Calculated properties

Experimentally, CuI (F-43m) has a volume of 29.08 Å³/atom (diffraction). r²SCAN+D3(BJ) gives CuI [Cmme, #67] a volume of 30 Å^3/atom. HSE gives CsCuCl2 [R-3m] (remark: doubtful: two programs disagree under PBEsol) a volume of 47 Å^3/atom. rMS-RPBEl predicts that Ag$_{2}$Ca$_{3}$Ga [P4/mmm, #123] has a volume of 26 Å^3/atom. As measured, unstrained PtMn (P4/mmm) has a volume of 14.66 Å³/atom (diffraction). HSE predicts that PtMn [P4/mmm] (+2.25% biaxial strain in the (110) plane) has a volume of 16 Å^3/atom. Experimentally, Pd2Ta (Immm) has a volume of 15.36 Å³/atom (diffraction). DFT-LDA gives Pd$_{2}$Ta [I4/mmm, #139] a volume of 15 Å^3/atom. PBE0 predicts that Ga$_{4}$InSb$_{5}$ [R3m, #160] (-1.2% biaxial strain in the (0001) plane) has a volume of 29 Å^3/atom. MS0 gives RhW$_{3}$ [Pm-3m, #221] a volume of 15 Å^3/atom. WC predicts that AuRuZn$_{2}$ [Fm-3m, #225] has a volume of 14 Å^3/atom. r²SCAN predicts that InAl3P3Sb [R3m] has a volume of 24 Å^3/atom. r²SCAN predicts that Ba$_{2}$Mn$_{2}$O$_{8}$Sr [R-3m, #166] has a volume of 15 Å^3/atom. PET-OMat-S (machine-learned potential) gives Al$_{4}$MgPd$_{5}$ [P4/mmm, #123] a volume of 15 Å^3/atom. optB88-vdW predicts that Li6S2Se [I4/mmm] (-0.75% biaxial strain in the (001) plane) has a volume of 16 Å^3/atom. GGA-PBEsol predicts that N$_{2}$SrZr [R-3m, #166] (+2.4% biaxial strain in the (0001) plane) has a volume of 15 Å^3/atom. GGA-PBEsol gives Nb$_{5}$Ti [C2/m, #12] a volume of 17 Å^3/atom. PET-OMAD-S (machine-learned potential) gives Br$_{4}$I$_{2}$K$_{2}$LiSc [I4/m, #87] a volume of 31 Å^3/atom. When unstrained Ag3AuSe2 (I4132) is measured, the volume is 20.62 Å³/atom (diffraction). PET-MAD-S 1.6 (machine-learned potential) gives Ag$_{3}$AuSe$_{2}$ [R32, #155] (-1% uniaxial strain along [11-20]) a volume of 22 Å^3/atom.